First-principles data

Crystal	Space group	System	Method	Remark	Result	experiment
O (oxygen)	I4/mmm	4 GPa, relaxed from I4/mmm	r2SCAN+D3(BJ)	-	mean atomic volume 9.4 Å^3/atom	-
In2Ga4PSb5	Cm	-	PET-OMat-S (machine-learned potential)	without LO-TO splitting	highest-frequency Γ mode without LO–TO splitting 303 cm⁻¹	-
Fe13Ga3	Amm2	external pressure of 10 GPa	PBEsol+SOC	-	calculated VBM–CBM gap 0.00 eV	-
Cs2LiRhF6	P-3m1	-	PBEsol	-	bulk modulus 27 GPa	-
Ti2MoGe2Si4	C222	-	HSE06	doubtful: it includes the strain energy of another functional's geometry	ΔHf -0.47 eV/atom	-
CdHgZn6Te8	Cm	under uniaxial strain of +1.5% in the [010] direction	PET-OMAD-S (machine-learned potential)	-	total energy per atom referenced to zero strain 1.040 meV per atom; longitudinal stress in uniaxial tension (+) or compression (−) 0.751 GPa	-
Ag2Te2S	C2/m	+3% uniaxial strain along [010]	PBEsol	-	calculated VBM–CBM gap 0.00 eV	-
cinnabar (mercury sulfide)	-	-	TPSS	-	direction-averaged hole mass mh (harmonic mean) 0.928 m₀	-
half-Heusler YNiBi	-	(001) in-plane biaxial strain of +1%	HSEsol	-	calculated VBM–CBM gap 0.24 eV	-
UCuP2	I4/mmm	-	PBEsol+SOC	doubtful	magnetic moment per atom 0.28 μB per atom	net moment 0.245 μB/atom (by magnetic measurements, on a single crystal)
Se2Br	C2/m	-	GW (G₀W₀@r2SCAN)	-	calculated direct gap Eg,dir 1.647 eV	-
NbAl6	C2/m	uniaxial [001] strain of +1.6%, laterally clamped	r2SCAN+SOC	-	density of states within about 0.2 eV of the Fermi energy 0.452 states/eV per atom	-